Simulation summary

BiSbTe3, sheet / HSEsol / calculated band gap 1.10 eV
cadmium bromide, two-dimensional crystal / PBE / calculated band gap 3.22 eV
B2 cesium chloride, +0.75% biaxial strain in the (111) plane / revPBE / calculated band gap 5.48 eV [experiment: unstrained CsCl (Pm-3m): band gap 8.3 eV]
ordered Cd0.5Hg0.5Br2, two-dimensional crystal, +1.6% uniaxial strain in its plane, at right angles to a shortest lattice vector / PBE+D3(BJ) / calculated band gap 2.11 eV